Simulation summary

[r2SCAN meta-GGA] BaPd₂P₂ (I4/mmm, no. 139), relaxed from I4/mmm: volume = 19.0 Å³ per atom
[MEAM (force field)] B1 niobium(IV) carbide, -2.4% (001) biaxial strain: volume = 11.5 Å³ per atom; vs experiment: unstrained NbC (Fm-3m): volume 11.16 Å³/atom (diffraction)
[SevenNet-0 (machine-learned potential)] alpha-trisilicon tetranitride: volume = 10.7 Å³ per atom; vs experiment: volume 10.49 Å³/atom (diffraction)
[DFT (PBE)] B1 lanthanum monoantimonide, +1.5% (001) biaxial strain: volume = 36.0 Å³ per atom; vs experiment: unstrained LaSb (Fm-3m): volume 34.35 Å³/atom (diffraction)
[DFT (PBEsol)] niobia (Cmmm, no. 65): volume = 13.7 Å³ per atom; vs experiment: Nb2O5 (C2/c): volume 11.91 Å³/atom (diffraction)
[SevenNet-l3i5 (machine-learned potential)] Au₅PdSn₂ (Pmm2, no. 25) (remark: doubtful: it relaxed to a cell whose proportions differ from the given one's by over 8%): volume = 19.4 Å³ per atom
[r2SCAN meta-GGA] SrZn2Sb2 (P-3m1), +1.5% uniaxial strain along [11-20]: volume = 27.5 Å³ per atom; vs experiment: unstrained SrZn2Sb2 (P-3m1): volume 27.06 Å³/atom (diffraction)
[MACE-MPA-0 (machine-learned potential)] Mn₂PI (Cm, no. 8) (remark: doubtful): volume = 20.8 Å³ per atom